{"compound": "Ga1 In3 Se4", "space_group": "P3m1", "system": "-2% [1-100] uniaxial strain", "method": "PBE+D3(BJ)", "lattice constant a [Å]": 3.910, "lattice constant c [Å]": 16.66, "density [g/cm³]": 5.426, "mean distance to the nearest neighbour [Å]": 2.604, "shortest distance from Ga to its first shell of neighbours [Å]": 2.516, "longest distance from Ga to its first shell of neighbours [Å]": 2.625}
{"compound": "Mo1 O12 W3", "space_group": "I4mm", "system": "-1.6% [110] uniaxial strain", "method": "r2SCAN meta-GGA", "lattice constant a [Å]": 7.481, "lattice constant c [Å]": 7.997, "density [g/cm³]": 6.231, "mean distance to the nearest neighbour [Å]": 1.816, "shortest distance from Mo to its first shell of neighbours [Å]": 1.719, "longest distance from Mo to its first shell of neighbours [Å]": 1.889}
{"compound": "Lu1 O8 Ta2 Y1", "space_group": "P2", "system": "+1% (001) biaxial strain", "method": "DFT (PBEsol)", "lattice constant a [Å]": 5.115, "lattice constant b [Å]": 5.434, "lattice constant c [Å]": 5.210, "density [g/cm³]": 8.698, "mean distance to the nearest neighbour [Å]": 1.975, "shortest distance from O to its first shell of neighbours [Å]": 1.879}
{"compound": "Ag1 Mo1", "space_group": "Pmma", "method": "r2SCAN meta-GGA", "lattice constant a [Å]": 4.604, "lattice constant b [Å]": 2.683, "lattice constant c [Å]": 5.270, "density [g/cm³]": 10.40, "mean distance to the nearest neighbour [Å]": 2.669}
{"compound": "HI", "space_group": "Cmc21", "method": "rev-vdW-DF2", "remark": "doubtful", "lattice constant a [Å]": 6.781}
{"compound": "Ga2 S2 Te1", "space_group": "I41md", "system": "pressure: 2 GPa", "method": "DFT (PBEsol)", "lattice constant a [Å]": 6.933, "lattice constant c [Å]": 9.924, "density [g/cm³]": 4.612, "mean distance to the nearest neighbour [Å]": 2.344, "shortest distance from S to its first shell of neighbours [Å]": 2.292, "longest distance from S to its first shell of neighbours [Å]": 2.340}
{"compound": "B2 Co1 Ni3", "space_group": "Fmm2", "method": "DFT (PBE)", "lattice constant a [Å]": 4.236, "lattice constant b [Å]": 7.038, "lattice constant c [Å]": 7.043, "density [g/cm³]": 8.119, "mean distance to the nearest neighbour [Å]": 2.124, "shortest distance from Co to its first shell of neighbours [Å]": 2.124}
{"compound": "Al4 In1 P5", "space_group": "R3m", "system": "-0.5% [0001] uniaxial strain", "method": "DFT (PBEsol)", "lattice constant a [Å]": 3.929, "lattice constant c [Å]": 47.87, "density [g/cm³]": 2.940, "mean distance to the nearest neighbour [Å]": 2.374, "shortest distance from In to its first shell of neighbours [Å]": 2.473, "longest distance from In to its first shell of neighbours [Å]": 2.532}
{"compound": "Ge1 N4 Si2", "space_group": "P21/m", "method": "DFT (PBEsol)", "lattice constant a [Å]": 7.742, "lattice constant b [Å]": 2.965, "lattice constant c [Å]": 7.772, "density [g/cm³]": 3.959, "mean distance to the nearest neighbour [Å]": 1.749, "β of the conventional cell [°]": 119.6}
{"compound": "Co1 Ni1 Pt2", "space_group": "Cmmm", "system": "-0.75% (100) biaxial strain", "method": "DFT (PBEsol)", "remark": "not the ground state", "lattice constant a [Å]": 5.391, "lattice constant b [Å]": 7.113, "lattice constant c [Å]": 2.664, "density [g/cm³]": 16.51, "mean distance to the nearest neighbour [Å]": 2.599, "shortest distance from Pt to its first shell of neighbours [Å]": 2.599}
{"compound": "Ge4 Ni1 Pd2 Pt1", "space_group": "Pm", "system": "-1.5% (100) biaxial strain", "method": "DFT (PBEsol)", "lattice constant a [Å]": 5.710, "lattice constant b [Å]": 3.525, "lattice constant c [Å]": 5.988, "density [g/cm³]": 10.43, "mean distance to the nearest neighbour [Å]": 2.433, "shortest distance from Ni to its first shell of neighbours [Å]": 2.398}
{"compound": "BiSb5Te9", "space_group": "Cm", "method": "PBE+D3(BJ)", "lattice constant a [Å]": 22.31, "lattice constant b [Å]": 4.290, "lattice constant c [Å]": 11.14, "density [g/cm³]": 6.835, "mean distance to the nearest neighbour [Å]": 3.035, "β of the conventional cell [°]": 116.4}
{"compound": "RbAuSe", "space_group": "Cmcm", "method": "DFT (PBE)", "lattice constant a [Å]": 6.947, "lattice constant b [Å]": 8.424, "lattice constant c [Å]": 7.289, "density [g/cm³]": 5.628, "mean distance to the nearest neighbour [Å]": 2.804, "experiment": "a = 6.782, b = 8.332, c = 6.744 Å (diffraction, on the paper's own axes)"}
{"compound": "Ga1 O7 Sc1 Si2", "space_group": "C2", "system": "pressure: 15 GPa", "method": "DFT (PBEsol)", "lattice constant a [Å]": 6.223, "lattice constant b [Å]": 7.960, "lattice constant c [Å]": 4.533, "density [g/cm³]": 4.257, "mean distance to the nearest neighbour [Å]": 1.679, "shortest distance from Ga to its first shell of neighbours [Å]": 1.911}
{"compound": "Li1 Ni1 Tm1", "space_group": "P-62m", "method": "DFT (PBE)", "lattice constant a [Å]": 6.924, "lattice constant c [Å]": 3.823}
{"compound": "Co5 Fe2 Pd3", "space_group": "P3m1", "method": "DFT (PBEsol)", "lattice constant a [Å]": 2.587, "lattice constant c [Å]": 20.71, "density [g/cm³]": 10.04, "mean distance to the nearest neighbour [Å]": 2.479}
{"compound": "Ba4 Mn1 O10 Ti2", "space_group": "I4/mmm", "method": "PBE+U", "lattice constant a [Å]": 4.038, "lattice constant c [Å]": 29.29}
{"compound": "Nb1 S7 Se1 W3", "space_group": "Cm", "system": "-2% [100] uniaxial strain", "method": "PBE+D3(BJ)", "lattice constant a [Å]": 24.29, "lattice constant b [Å]": 3.210, "lattice constant c [Å]": 5.560, "density [g/cm³]": 7.432, "mean distance to the nearest neighbour [Å]": 2.420, "shortest distance from W to its first shell of neighbours [Å]": 2.401}
{"compound": "GeSi5", "space_group": "Imm2", "method": "DFT (PBE)", "lattice constant a [Å]": 3.897, "lattice constant b [Å]": 11.69, "lattice constant c [Å]": 5.510, "density [g/cm³]": 2.820, "mean distance to the nearest neighbour [Å]": 2.374}
{"compound": "silica", "space_group": "Ima2", "system": "+2% (001) biaxial strain", "method": "DFT (PBEsol)", "lattice constant a [Å]": 10.06, "lattice constant b [Å]": 8.787, "lattice constant c [Å]": 5.177, "density [g/cm³]": 1.744, "mean distance to the nearest neighbour [Å]": 1.621, "shortest distance from O to its first shell of neighbours [Å]": 1.618, "experiment": "unstrained SiO2 (amorphous, fused quartz glass): density 2.2 g/cm³ (293 K)"}
{"compound": "InBN2", "space_group": "R3m", "method": "r2SCAN meta-GGA", "lattice constant a [Å]": 3.072, "lattice constant c [Å]": 15.50, "density [g/cm³]": 6.045, "mean distance to the nearest neighbour [Å]": 1.703}
{"compound": "trigonal tellurium", "space_group": "P3121", "system": "+1% (0001) biaxial strain", "method": "PBE+D3(BJ)", "lattice constant a [Å]": 4.353, "lattice constant c [Å]": 5.929, "density [g/cm³]": 6.533, "mean distance to the nearest neighbour [Å]": 2.912, "shortest distance from Te to its first shell of neighbours [Å]": 2.912, "longest distance from Te to its first shell of neighbours [Å]": 2.912, "experiment": "unstrained Te (A8, P3121): density 6.2 g/cm³ (293 K); unstrained Te (hexagonal, P3121): a = 4.457, c = 5.927 Å"}
{"compound": "Mg1 O3 Zn2", "space_group": "P3m1", "system": "-1% (0001) biaxial strain", "method": "DFT (PBEsol)", "lattice constant a [Å]": 3.220, "lattice constant c [Å]": 15.64, "density [g/cm³]": 4.803, "mean distance to the nearest neighbour [Å]": 1.963, "shortest distance from Zn to its first shell of neighbours [Å]": 1.965, "longest distance from Zn to its first shell of neighbours [Å]": 1.976}
{"compound": "BaCa2Ti3O9", "space_group": "Cmmm", "system": "at 6 GPa", "method": "r2SCAN meta-GGA", "lattice constant a [Å]": 5.483, "lattice constant b [Å]": 16.37, "lattice constant c [Å]": 3.865, "density [g/cm³]": 4.835, "mean distance to the nearest neighbour [Å]": 2.073, "shortest distance from O to its first shell of neighbours [Å]": 1.906}